First-principles data

| Crystal | Space group | Functional | Theoretical electronic band gap [eV] | expt. |
|---|---|---|---|---|
| Na2Be3Al2F14 | P21/m, #11 | r2SCAN+rVV10 | 7.87 | - |
| Ba2PI | R-3m, #166 | HSE06 | 1.91 | - |
| cubic perovskite CsCaCl3 | Pm-3m, #221 | HSE06 | 6.86 | - |
| Tl3InCl4 | Pmm2, #25 | G0W0 with spin-orbit coupling | 2.96 | - |
| CsPt2S3 | R-3m, #166 | HSE06 | 2.18 | - |
| NaSrSb | P-62m, #189 | G0W0 with spin-orbit coupling | 1.84 | - |
| Cu4TiSe4 | P-43m | HSE06 | 2.13 | smallest direct gap = 1.35 eV (cubic, Cu-disordered, powder, UV-Vis spectrophotometry) |
| KPO3 | P21/c | HSE06 | 7.30 | - |
| ThNiRhH | P-6m2, #187 | r2SCAN | 0.00 | - |
| Ca2Zn2Br | P63/mmc, #194 | r2SCAN+rVV10 | 0.00 | - |
| VO2(ClO2) | P21 | HSE06 | 2.64 | - |
| CdSbS3 | P-1, #2 | HSE06 | 1.62 | - |
| InSn2I5 | I4/mcm | HSE06 | 1.95 | - |
| Ga2SnSiS6 | P1 | HSE06 | 3.35 | - |
| Hg2SO4 | Pmma, #51 | HSE06 | 2.73 | - |
| Pb2(BO3)F | Cm, #8 | G0W0 with spin-orbit coupling | 5.04 | - |
| Tl3NbS4 | I-43m, #217 | G0W0 with spin-orbit coupling | 2.96 | optical gap = 2.5 eV (optical transmittance edge) |
| LiIn2Se3I | Cm, #8 | r2SCAN+rVV10 | 1.70 | - |
| Nb2O5 | P41212, #92 | r2SCAN | 2.66 | Nb2O5 (phase not stated): band gap = 3.4 eV (n-type) |
| Li2SiS3 | Cmc21 | HSE06 | 4.13 | - |
| double perovskite NaBa2IO6 | - | HSE06 | 4.39 | - |
| Na3AlP2 | Ibam, #72 | HSE06 | 2.19 | - |
| Tl2PtI6 | Fm-3m | HSE06 | 0.97 | - |
| K2Pd3S4 | Fddd, #70 | HSE06 | 2.23 | - |